Simulation summary

MoP (molybdenum monophosphide) (No. 187), [11-20], [0001] shear strain component = +1.2%
functional: HSE06
calculated band gap: 0.00 eV
lab value: unstrained MoP (P-6m2): band gap = 0 eV (a metal, no gap)

Ag1 B2 Li1 S4 (No. 82)
functional: HSE06
calculated band gap: 3.03 eV

BaZrO3 (barium zirconium oxide) (No. 140), under biaxial strain of -1.5% in the (001) plane
functional: DSH
calculated band gap: 6.06 eV
lab value: unstrained BaZrO3 (Pm-3m): band gap = 4.97 eV (powder, 295 K, diffuse reflectance)

A15 Ta3Au (Pm-3n), +1% biaxial strain in the (001) plane
functional: r2SCAN+SOC
calculated band gap: 0.00 eV
lab value: unstrained Ta3Au (A15, Pm-3n): band gap = 0 eV (a metal, no gap)

Ge1 Mg1 S4 Zn1 (No. 82), +1.2% [110] uniaxial strain
functional: mBEEF
calculated band gap: 3.05 eV

Al3 Ga2 In1 P6 (No. 115)
functional: HSE06
calculated band gap: 2.27 eV

Nb1 Rh6 V1 (No. 123)
functional: SCAN+rVV10
calculated band gap: 0.00 eV

Al2 As1 Bi4 Ga3 (No. 44)
functional: r²SCAN
calculated band gap: 0.00 eV

Ca1 Ga1 Pd1 Zn1 (No. 160)
functional: HSE06
calculated band gap: 0.00 eV

SiO2 (silicon(IV) oxide) (No. 72), (010) plane strained biaxially by -3.6%, remaining dimensions unchanged
functional: HSE06
calculated band gap: 7.80 eV
lab value: unstrained SiO2 (phase not stated): band gap = 9.0 eV (indirect)

chalcopyrite silver indium ditelluride
functional: HSE06
calculated band gap: 0.96 eV
lab value: band gap = 0.96 eV

MgSnO3 (magnesium metastannate) (No. 12)
functional: GW (G0W0@r2SCAN)
calculated band gap: 4.40 eV
lab value: MgSnO3 (phase not stated): optical gap = 3.38 eV (film, direct allowed, spray-deposited from 1:1 Mg:Sn solution, annealed at 500 C, Tauc plot)

Ag1 B2 Ir2 Sc1 (No. 65)
functional: HSE06
calculated band gap: 0.00 eV

Ge1 Si3 Ti2 (No. 123), lattice parameters set to W2GeSi3 values
functional: r²SCAN
calculated band gap: 0.00 eV

Ga1 In3 Te6 (No. 146)
functional: HSE06
calculated band gap: 0.00 eV

Al2 Ga1 In3 N6 (No. 156)
functional: HSE06
calculated band gap: 1.61 eV

Rh5 Zn1 (No. 123)
functional: rVV10
calculated band gap: 0.00 eV

KScO2 (P63/mmc)
functional: r²SCAN
calculated band gap: 4.30 eV

Al1 Hf2 (No. 38)
functional: HISS
calculated band gap: 0.00 eV

kesterite Ag2ZnSiS4
functional: HSE06
calculated band gap: 2.86 eV
lab value: Ag2ZnSiS4 (monoclinic, Pc): band gap = 3.28 eV (direct)

Ge1 O8 Si2 Sn1 (No. 71)
functional: PBEsol
calculated band gap: 2.45 eV

PbO (plumbous oxide) (No. 87), [100], [001] shear strain component = +3.6%
functional: HSE06
remark: doubtful: the k-points may have missed a band edge, or a crossing of bands
calculated band gap: 2.09 eV
lab value: unstrained PbO (tetragonal, P4/nmm): band gap = 1.9 eV (indirect)

C2 Sn1 Zn1 Zr4 (No. 187)
functional: HSE06
calculated band gap: 0.00 eV

As1 La1 O6 Pt1 (No. 149)
functional: HSE06
calculated band gap: 4.26 eV

Pb1 S1 Se1 Sn1 (No. 10)
functional: r2SCAN+rVV10
calculated band gap: 0.00 eV

Pd3 Si1 (No. 221)
functional: SCAN
calculated band gap: 0.00 eV

Zn2AsBr (I-42d), on the lattice of Zn2PBr
functional: RS-DDH
calculated band gap: 2.38 eV

Cs2CaCl2I2 (I4/mmm), -1.5% uniaxial strain along [100]
functional: B3PW91
calculated band gap: 5.82 eV

Ba2InAlO5 (Imma)
functional: HSE06
calculated band gap: 3.33 eV

Al2 As5 Ga2 In1 (No. 160)
functional: PBE0
calculated band gap: 1.86 eV

N2 S2 Se1 Y4 (No. 12)
functional: PBEsol
calculated band gap: 1.23 eV

Mg5 S3 Se1 Te1 (No. 44), [100], [010] shear strain component = +2.25%
functional: HSE06
calculated band gap: 2.53 eV